First-principles data

A nanosheet of TiMo2S6 [Cm, monoclinic] (1 layer) was studied in HISS, where its calculated band gap equals 0.7 eV. Within HSE, the (11-20) face of YZnAsO [R-3m, rhombohedral] (7.8 Å film) is found to have a calculated band gap of 1.9 eV. As measured, bulk YZnAsO (P4/nmm) has a band gap of 1.9 eV (optical). Within r²SCAN, the (100) surface of CaMnSb2 [P4/nmm] (8.6 Å film) (remark: not the ground state) is found to have a calculated band gap of 0.0 eV. The (100) face of Cs2YbCl4 [I4/mmm, tetragonal] (10.6 Å film) was studied in GGA-PBEsol, where its calculated band gap equals 0.6 eV. The (010) face of CeCoC2 [Cc, monoclinic] (13.0 Å film) was studied in HISS, where its calculated band gap equals 0.0 eV. The (110) face of Sc5Ru4Au [P4/mmm, tetragonal] (9.1 Å film) was studied in HSE12, where its calculated band gap equals 0.0 eV. Within HSE, SrLaAgIn [F-43m, cubic] is found to have a calculated band gap of 0.0 eV. Within HSE, the (010) face of LaScNiS3 [P21/m, monoclinic] (9.3 Å film) is found to have a calculated band gap of 0.2 eV. Within GGA-PBEsol, the (010) face of K2Sn3Te5 [C2/m, monoclinic] (9.0 Å film) is found to have a calculated band gap of 0.2 eV. Within TM, the (100) face of Y5TeSe5 [C2/m, monoclinic] (12.2 Å film) is found to have a calculated band gap of 0.0 eV. Within r²SCAN, Sr2Ca2MgZn3 [Fmmm, orthorhombic] is found to have a calculated band gap of 0.0 eV. Within HISS, the (100) face of Na2ZnPH [P21/m, monoclinic] (6.0 Å film) is found to have a calculated band gap of 1.6 eV. The (010) surface of Pb3SeTe2 [C2/c] (6.7 Å film) was studied in HSE, where its calculated band gap equals 0.2 eV. Within HSE, the (110) face of MnFe2Ni3 [Amm2, orthorhombic] (3.7 Å film) is found to have a calculated band gap of 0.0 eV. RbMg4As3 [P4/mmm] was studied in HSE, where its calculated band gap equals 1.7 eV. Within HSE, Zn2Ge2TeSe [Pm, monoclinic] is found to have a calculated band gap of 0.0 eV. The (001) face of CoCrP2 [P21/m, monoclinic] (17.3 Å film) was studied in HSE03, where its calculated band gap equals 0.0 eV. Within HISS+SOC, Pb5S3SeTe [Imm2, orthorhombic] is found to have a calculated band gap of 0.2 eV. The (100) face of SrIr2Ge2 [I4/mmm, tetragonal] (8.4 Å film) was studied in HISS, where its calculated band gap equals 0.0 eV. A nanosheet of Hf3S4Se2 [P31m, trigonal] (2 layers) was studied in r2SCAN+D3(BJ), where its calculated band gap equals 1.3 eV. Within GGA-PBEsol, the (010) face of Ge3SSeTe [Cm, monoclinic] (5.9 Å film) is found to have a calculated band gap of 0.5 eV. Within r²SCAN, the (0001) face of ScTi3In3 [P63/m, hexagonal] (4.7 Å film) is found to have a calculated band gap of 0.0 eV. Within HISS, the (001) surface of YMoO3 [Pnma] (10.4 Å film) (remark: not the ground state) is found to have a calculated band gap of 1.8 eV. A sheet of Sb2AsS2 [C2/m] (3 layers) was studied in HSE06+D3, where its calculated band gap equals 1.1 eV. The (010) face of Pt6Cu5Al [Cmmm, orthorhombic] (5.9 Å film) was studied in HSE, where its calculated band gap equals 0.0 eV. A film with its surfaces parallel to the (110) planes of PtNiAl2 (about 8 Å thick, with Ti for the outermost Al) was studied in r²SCAN, where its calculated band gap equals 0.0 eV. The (100) surface of NaAg2AsO4 [I-42m] (12.3 Å film) was studied in HISS, where its calculated band gap equals 2.7 eV. The (110) face of Ni3CuAl2 [P4/mmm, tetragonal] (8.2 Å film) was studied in LDA, where its calculated band gap equals 0.0 eV. The (110) face of Nb2Te [C2/m, monoclinic] (10.2 Å film) was studied in HSE, where its calculated band gap equals 0.0 eV. A nanosheet of CoFCl [P21/m, monoclinic] (1 layer) was studied in sX-LDA, where its calculated band gap equals 6.1 eV. The (100) surface of EuRhSi3 [I4mm] (6.2 Å film) was studied in r²SCAN, where its calculated band gap equals 0.0 eV. teepleite (Na2H4BO4Cl) was studied in evGW0@r2SCAN, where its calculated band gap equals 8.4 eV.